DFT results

rhombohedral silicon (Si) (R-3m) by HSE06 (remark: doubtful: it relaxed to a cell whose proportions differ from the given one's by over 8%) → volume 14.1 Å³/atom; vs measured: Si (Fd-3m): volume = 20.02 Å³/atom (298 K, diffraction)
Co2Ni3Pt5Cu6 (P1), P1 order with 47% unlike pairs by r2SCAN → energy of formation -0.02 eV/atom
orthorhombic MgCa4Te4S (Immm) by LDA (remark: doubtful) → mean electron mass 0.38 m_e
cubic RhLiCs2F6 (Fm-3m) by PBEsol → theoretical band gap 1.78 eV